Calculated properties

Within HSE06 hybrid DFT, a free-standing 2D crystal of RuFeBr6 (remark: doubtful: this k-mesh is coarse for a metal) is found to have a work function φ of 6.0 eV. Within PBE+D3(BJ), GeSiP2 (P3m1) is found to have a formation energy of -0.1 eV atom⁻¹. Within AM05, MgGaAlSe4 (#82) is found to have a directionally averaged hole effective mass (harmonic mean) of 0.579 mₑ. Within DFT (PBE), 2H-Au ((11-20) biaxial strain, ε = +0.5%) is found to have a wavenumber of the lowest-lying optical phonon at the Brillouin zone centre (negative if imaginary) of 34.76 1/cm. cubic SrZrO3 (relaxed at 5 GPa from Pm-3m) was studied in MACE-MPA-0 (machine-learned potential), where its mean atomic volume equals 14 Å3/atom. In experiments on SrZrO3 (Pnma) at ambient pressure, the volume is 13.79 Å³/atom (diffraction). Within DFT (PBEsol), HfWTi3C5 (#160) ((0001) biaxial strain, ε = -1.5%) is found to have a mean atomic volume of 10 Å3/atom. Within PBE0, LiRuN (#186) ((0001)-plane biaxial strain: +2.4%, cell clamped out of plane) is found to have a calculated electronic band gap of 1.3 eV. Within LDA (VWN), ZrSiTe (#129) ((100) biaxial strain, ε = -0.5%) is found to have a calculated electronic band gap of 0.0 eV. Fe2CoNi (#139) was studied in DFT (PBE), where its mean atomic volume equals 11 Å3/atom. Within DFT (PBEsol), ordered Sn0.5Si0.5O2 (#88) is found to have a mean atomic volume of 10 Å3/atom. Ta4Ge3C (#215) was studied in DFT (PBEsol) (remark: without LO-TO splitting), where its highest Γ-point phonon frequency equals 570 1/cm. Within PBEsol+SOC, wurtzite MgS is found to have a calculated electronic band gap of 3.3 eV. PdPb2 (#140) (pressure: 2 GPa) was studied in DFT (PBEsol), where its density of states N(E) averaged over approximately E_F ± 0.2 eV equals 0.478 states/eV per atom and its melting point equals 871.0 K. When PdPb2 (I4/mcm) at ambient pressure is measured, the melting point is 735 K. W3PtS5Se3 (#156) was studied in r2SCAN meta-GGA, where its density of states N(E) averaged over approximately E_F ± 0.4 eV equals 0.217 states/eV per atom. Within DFT (PBEsol), Pt2AgZn (Pmmm) (-2% biaxial strain in the (100) plane) is found to have a longest Pt bond length in the first coordination shell of 2.957 Å and a (100) out-of-plane strain of 2.198 %. CuCrO2 (#12) was studied in LDA+U, where its total magnetic moment per atom equals 0.0 Bohr magnetons per atom. Within HSEsol, GeBi2Te4 (#160) is found to have a calculated minimum direct band gap of 0.544 eV. Experiment gives GeBi2Te4 (R-3m) a band gap of 0.2 eV (0 K). O3-LiCoO2 was studied in DFT (PBE), where its mean atomic volume equals 8 Å3/atom. Experimentally, it has a volume of 8.04 Å³/atom (298 K, diffraction). Within DFT (PBE), L10 NiFe (P4/mmm) (+1.5% biaxial strain in the (001) plane) is found to have a total magnetic moment per atom of 1.6 Bohr magnetons per atom. As measured, unstrained Fe0.5Ni0.5 (alloy, Fm-3m) has a saturation moment per atom of 1.69 μB (experimental value quoted from Swartzendruber et al.). Within DFT (PBE), Na3Ag2F5 (#71) (uniaxial strain ∥ [001]: +1%) is found to have a mean atomic volume of 14 Å3/atom. Within MACE-MPA-0 (machine-learned potential), NaSrIn3P4 (#215) (remark: without LO-TO splitting) is found to have a highest Γ-point phonon frequency of 351 1/cm. SnS2 (I-42d) was studied in HSE06 hybrid DFT, where its calculated electronic band gap equals 2.7 eV. In the lab, SnS2 (P-3m1) shows a band gap of 2.2 eV (298 K, direct). LaTaO4 (P-4m2) was studied in r2SCAN meta-GGA, where its average electron effective mass equals 0.85 mₑ. CdSn3O4 (#123) was studied in MACE-MPA-0 (machine-learned potential), where its formation energy equals -1.0 eV atom⁻¹.